Calculated properties

Q: What does HSE06 give for Lu substituting for Pt in half-Heusler PtTiGe (space group F-43m) (25% Lu) (remark: doubtful: the cell's symmetry or starting geometry may have kept it from a lower structure)?
A: The calculated largest gap near EF is 0.498 eV, the calculated ε(lowest unoccupied) − ε(highest occupied) is 0.000 eV, the net spin magnetization integrated over the cell is 0.998 μ_B and the highest spin moment of any atom is 0.187 μ_B.

Task: estimate the HSE06 result for Sb substituting for Se (site 1 of 2) in La5AgSe8 (space group I-4) (1 in 16).
Answer: calculated largest gap near EF 1.060 eV and calculated ε(lowest unoccupied) − ε(highest occupied) 0.000 eV

Q: What does HSE06+D3(BJ) give for N substituting for S (site 1 of 2) in ordered Hf0.75Zr0.25S0.5Se1.5 (space group P3m1) (1 in 8)?
A: The calculated largest gap near EF is 0.824 eV and the calculated ε(lowest unoccupied) − ε(highest occupied) is 0.000 eV.

Q: What does DD-PBE0 give for Ge substituting for P in RaCd2P2 (space group P-3m1) (1 in 12) (remark: doubtful: the k-mesh, or the interpolation on it, may be too coarse)?
A: The calculated largest gap near EF is 0.542 eV, the net spin magnetization integrated over the cell is 0.000 μ_B and the highest spin moment of any atom is 0.000 μ_B.

Q: What does HSE06 give for Cs5Br3I2 (space group C2/m)?
A: The calculated largest gap near EF is 4.878 eV and the calculated ε(lowest unoccupied) − ε(highest occupied) is 4.878 eV.

Task: estimate the HSE06 result for K2YSbTe4 (space group P2/m).
Answer: calculated largest gap near EF 1.697 eV and calculated ε(lowest unoccupied) − ε(highest occupied) 1.697 eV

Task: estimate the HSE06 result for Al substituting for Si (next to 4 Si) in ordered Sn0.125Ge0.25Si0.625 (space group I-42m) (1 in 25).
Answer: calculated largest gap near EF 0.914 eV and calculated ε(lowest unoccupied) − ε(highest occupied) 0.000 eV

Q: What does SCAN+rVV10 give for Bi substituting for Sn in SnCa6O8 (space group Fm-3m) (1 in 4)?
A: The calculated largest gap near EF is 1.982 eV and the calculated ε(lowest unoccupied) − ε(highest occupied) is 0.376 eV.

Task: estimate the RS-DDH result for ZnCdMgO3 (space group P63mc).
Answer: calculated largest gap near EF 2.694 eV and calculated ε(lowest unoccupied) − ε(highest occupied) 2.694 eV

Q: What does TASK give for 2H-molybdenum(IV) selenide?
A: The calculated largest gap near EF is 1.189 eV and the calculated ε(lowest unoccupied) − ε(highest occupied) is 1.189 eV.
In the lab, it shows a band gap of 1.1 eV (layer-type).

Task: estimate the HSE06 result for CuKSe (space group P63/mmc).
Answer: calculated largest gap near EF 1.383 eV and calculated ε(lowest unoccupied) − ε(highest occupied) 1.383 eV

Task: estimate the HSE06 result for Sc substituting for Zn in chalcopyrite zinc tin diarsenide (25% Sc) (remark: doubtful: the k-mesh, or the interpolation on it, may be too coarse).
Answer: calculated largest gap near EF 0.790 eV and calculated ε(lowest unoccupied) − ε(highest occupied) 0.000 eV
In experiments on undoped ZnSnAs2 (chalcopyrite, I-42d), the band gap is 0.73 eV (at Γ).

Q: What does HSE06 give for AuScOSe (space group P21)?
A: The calculated largest gap near EF is 2.152 eV and the calculated ε(lowest unoccupied) − ε(highest occupied) is 2.152 eV.

Q: What does LAK give for a neutral vacant N site (site 3 of 6) in AlGa2N3 (space group Pm) (24-atom cell)?
A: The calculated largest gap near EF is 2.068 eV and the calculated ε(lowest unoccupied) − ε(highest occupied) is 0.000 eV.
In experiments on AlGa2N3 (alloy, P63mc), the band gap is 4.09 eV (film, photoluminescence peak).

Q: What does PBEsol give for neutral Li at an interstitial site in ZnBa2N2 (space group I4/mmm) (25-atom cell)?
A: The calculated largest gap near EF is 0.443 eV and the calculated ε(lowest unoccupied) − ε(highest occupied) is 0.000 eV.

Task: estimate the DD-r2SCANH result for TiZnSiO5 (space group Cc).
Answer: calculated largest gap near EF 6.067 eV and calculated ε(lowest unoccupied) − ε(highest occupied) 6.067 eV

Task: estimate the PBEsol result for a neutral P antisite on the Si site in chalcopyrite cadmium silicon diphosphide (40-atom cell).
Answer: calculated largest gap near EF 1.194 eV and calculated ε(lowest unoccupied) − ε(highest occupied) 0.000 eV
In experiments on undoped CdSiP2 (chalcopyrite, I-42d), the band gap is 2.1 eV (300 K).

Q: What does HSE06 give for a neutral Hg-on-Si antisite in Cu2HgSiSe2Te2 (space group Fmm2) (32-atom cell)?
A: The calculated largest gap near EF is 0.350 eV and the calculated ε(lowest unoccupied) − ε(highest occupied) is 0.000 eV.

Q: What does LDA give for a neutral Al-on-Ga antisite (site 1 of 2) in Ga2AlP3 (space group Cc) (48-atom cell)?
A: The calculated largest gap near EF is 1.490 eV and the calculated ε(lowest unoccupied) − ε(highest occupied) is 1.490 eV.

Q: What does SCAN+rVV10 give for a neutral H interstitial in phosphonium bromide (space group P4/nmm) (48-atom cell)?
A: The calculated largest gap near EF is 2.064 eV and the calculated ε(lowest unoccupied) − ε(highest occupied) is 2.064 eV.

Q: What does r2SCAN give for Al substituting for Pt (site 3 of 3) in PtS (space group P42/m) (1 in 16)?
A: The calculated largest gap near EF is 0.501 eV and the calculated ε(lowest unoccupied) − ε(highest occupied) is 0.000 eV.
Experimentally, PtS (tetragonal, B17, P42/mmc) has a band gap of 0.64 eV (polycrystal, thermal gap, p-type).

Q: What does HSE06 give for S substituting for Se (site 2 of 4) in a sheet of Hf2ZrTiSe8 (1 in 16)?
A: The calculated largest gap near EF is 1.048 eV and the calculated ε(lowest unoccupied) − ε(highest occupied) is 1.048 eV.

Task: estimate the DD-RSH-CAM result for Te substituting for S (site 2 of 5) in KB3S5 (space group P1) (1 in 20).
Answer: calculated largest gap near EF 3.793 eV and calculated ε(lowest unoccupied) − ε(highest occupied) 3.793 eV

Task: estimate the HSE12 result for Ga2AgNaS4 (space group I-4).
Answer: calculated largest gap near EF 3.335 eV and calculated ε(lowest unoccupied) − ε(highest occupied) 3.335 eV